Mg3Nb6O11 [P-3m1], Li_Mg center (4-fold site), substituted fraction x = 1/9 by DFT (PBEsol) -> theoretical largest energy gap near the Fermi level 0.228 eV, theoretical highest occupied to lowest unoccupied eigenvalue gap 0.000 eV
Hf2ZrTiSe8 [C2/m], Bi substituting for Hf, 1 in 8 by r2SCAN+D3(BJ) -> theoretical largest energy gap near the Fermi level 0.414 eV, theoretical highest occupied to lowest unoccupied eigenvalue gap 0.000 eV
FNTh [R-3m], Zr_Th center, substituted fraction x = 1/8 by r2SCAN meta-GGA -> theoretical largest energy gap near the Fermi level 2.561 eV, theoretical highest occupied to lowest unoccupied eigenvalue gap 2.561 eV [experiment: undoped FNTh (R-3m): band gap = 3.0 eV (approximate experimental value)]
Ba3MgNbO9Ta [P3m1] by HSE06 hybrid DFT -> theoretical largest energy gap near the Fermi level 4.514 eV, theoretical highest occupied to lowest unoccupied eigenvalue gap 4.514 eV
O7Si2TiY [C2] by r2SCAN0 -> theoretical largest energy gap near the Fermi level 4.574 eV, theoretical highest occupied to lowest unoccupied eigenvalue gap 4.574 eV, highest spin magnetic moment among all atomic sites 0.794 μB
Cd2MgTe6Zn3 [Pm] by optB88-vdW -> theoretical largest energy gap near the Fermi level 0.835 eV, theoretical highest occupied to lowest unoccupied eigenvalue gap 0.835 eV
MgAu2F8 [P21/c], Ag substituting for Mg, 1 in 4 by HSE06 hybrid DFT (remark: doubtful) -> theoretical largest energy gap near the Fermi level 2.234 eV
ordered CdS0.5Se0.5 [Pmm2], Va_Cd^0 center (next to 4 Se), calculated in a cell of 24 atoms by HSE06 hybrid DFT (remark: doubtful: the moment doesn't fit the electron count, so bands are partly filled on this k-mesh) -> theoretical largest energy gap near the Fermi level 1.200 eV, theoretical highest occupied to lowest unoccupied eigenvalue gap 0.000 eV, total spin moment per cell 1.002 μB, highest spin magnetic moment among all atomic sites 0.225 μB
CsLuTe2 [R-3m], Va_Cs^0 center, calculated in a cell of 28 atoms by HSE06 hybrid DFT -> theoretical largest energy gap near the Fermi level 2.071 eV, theoretical highest occupied to lowest unoccupied eigenvalue gap 0.000 eV
ordered Cd0.5Hg0.25Zn0.25Te [Amm2] by HSE06 hybrid DFT -> theoretical largest energy gap near the Fermi level 1.105 eV, theoretical highest occupied to lowest unoccupied eigenvalue gap 1.105 eV
HfS7SeSn3 [Cm], Se_S^0 center (site 2 of 7), calculated in a cell of 24 atoms by BEEF-vdW -> theoretical largest energy gap near the Fermi level 0.274 eV, theoretical highest occupied to lowest unoccupied eigenvalue gap 0.274 eV
K3NbO9Ta2 [Cmmm], Ti_Nb center, substituted fraction x = 1/4 by r2SCAN+rVV10 (remark: doubtful: the moment doesn't fit the electron count, so bands are partly filled on this k-mesh) -> theoretical largest energy gap near the Fermi level 2.363 eV, theoretical highest occupied to lowest unoccupied eigenvalue gap 0.000 eV
AgAuK2O4 [Pm], Cu_Ag center, substituted fraction x = 1/4 by PBE0 -> theoretical largest energy gap near the Fermi level 3.134 eV, theoretical highest occupied to lowest unoccupied eigenvalue gap 3.134 eV
BiCs2Li [Cmcm] by GW (G0W0 from r2SCAN) -> theoretical largest energy gap near the Fermi level 1.203 eV, theoretical highest occupied to lowest unoccupied eigenvalue gap 1.203 eV
AgAsSe4Tl2 [P1], As_Tl^0 center (next to 1 Ag, 1 As, 6 Se and 2 Tl), calculated in a cell of 32 atoms by HSE06 hybrid DFT -> theoretical largest energy gap near the Fermi level 1.134 eV, theoretical highest occupied to lowest unoccupied eigenvalue gap 1.134 eV
AlLu2NbO7 [Cm], Va_O^0 center (site 4 of 5), calculated in a cell of 33 atoms by HSE06 hybrid DFT -> theoretical largest energy gap near the Fermi level 2.814 eV, theoretical highest occupied to lowest unoccupied eigenvalue gap 2.814 eV
As2FeO6Sr2 [C2/m], Va_O^0 center (3-fold site), calculated in a cell of 33 atoms by HISS (remark: doubtful) -> theoretical largest energy gap near the Fermi level 2.930 eV
rhombohedral Bi2Te3 by HSE06+D3(BJ) -> theoretical largest energy gap near the Fermi level 0.969 eV, theoretical highest occupied to lowest unoccupied eigenvalue gap 0.969 eV [experiment: band gap = 0.13 eV (rhombohedral tetradymite, earlier experiments)]
AlBrS [C2/m] by DD-RSH-CAM -> theoretical largest energy gap near the Fermi level 5.527 eV, theoretical highest occupied to lowest unoccupied eigenvalue gap 5.527 eV
YInSe2 [R3m], neutral Y vacancy, 28-atom cell by r2SCAN meta-GGA -> theoretical largest energy gap near the Fermi level 0.618 eV, theoretical highest occupied to lowest unoccupied eigenvalue gap 0.000 eV
ordered In0.25Al0.75As0.375Sb0.625 [R3m], Va_Al^0 center (site 4 of 6), calculated in a cell of 48 atoms by HSE06 hybrid DFT -> theoretical largest energy gap near the Fermi level 0.325 eV, theoretical highest occupied to lowest unoccupied eigenvalue gap 0.000 eV
ordered Cd0.875Hg0.125S0.875Se0.125 [R3m] by r2SCAN+D3(BJ)-ATM -> theoretical largest energy gap near the Fermi level 0.610 eV, theoretical highest occupied to lowest unoccupied eigenvalue gap 0.610 eV
ordered PbSnS1.5Se0.5 [Pm], Al_Sn center (next to 4 S and 2 Se), substituted fraction x = 1/8 by HSE06 hybrid DFT -> theoretical largest energy gap near the Fermi level 0.293 eV, theoretical highest occupied to lowest unoccupied eigenvalue gap 0.000 eV
ordered Mg0.125Cd0.125Zn0.75S [P-42m], Va_Zn^0 center (site 3 of 3), calculated in a cell of 32 atoms by HSE06 hybrid DFT -> theoretical largest energy gap near the Fermi level 3.135 eV, theoretical highest occupied to lowest unoccupied eigenvalue gap 0.000 eV